Calculated properties

Task: estimate the PBEsol result for YGe3 (Cmcm, no. 63) (+0.8% biaxial strain in the (010) plane) (remark: without LO-TO splitting).
Answer: highest phonon wavenumber at q = 0 (without LO–TO splitting) 253 cm⁻¹

Q: What does PET-OMat-S (machine-learned potential) give for ordered K0.5Na0.5AgC2N2 (P2/m, no. 10) (at 6 GPa) (remark: without LO-TO splitting)?
A: The highest phonon wavenumber at q = 0 (without LO–TO splitting) is 2191 cm⁻¹.

Task: estimate the HISS result for LaHS2 (P2_1/m, no. 11) (-3% uniaxial strain along [100]) (remark: without LO-TO splitting).
Answer: highest phonon wavenumber at q = 0 (without LO–TO splitting) 2784 cm⁻¹

Q: What does PBEsol give for Ge3SeTe2 (P3m1, no. 156) (remark: without LO-TO splitting)?
A: The highest phonon wavenumber at q = 0 (without LO–TO splitting) is 182 cm⁻¹.

Q: What does PBEsol give for ZrTaGaC (P-3m1, no. 164) (remark: without LO-TO splitting)?
A: The highest phonon wavenumber at q = 0 (without LO–TO splitting) is 654 cm⁻¹.

Q: What does HSE06 give for Sn4CdTe5 (I4/m, no. 87) (remark: without LO-TO splitting)?
A: The highest phonon wavenumber at q = 0 (without LO–TO splitting) is 108 cm⁻¹.

Q: What does BLYP give for AgO (P4_2/mmc, no. 131) (remark: without LO-TO splitting)?
A: The highest phonon wavenumber at q = 0 (without LO–TO splitting) is 416 cm⁻¹.

Task: estimate the HSE06+D3(BJ) result for 4Hb-TaS2 (P63/mmc) (-1% biaxial strain in the (0001) plane) (remark: without LO-TO splitting).
Answer: highest phonon wavenumber at q = 0 (without LO–TO splitting) 425 cm⁻¹
Experimentally, unstrained TaS2 (2H, P63/mmc) has a highest zone-centre phonon of 404 cm⁻¹ (single crystal, 300 K, Raman spectroscopy).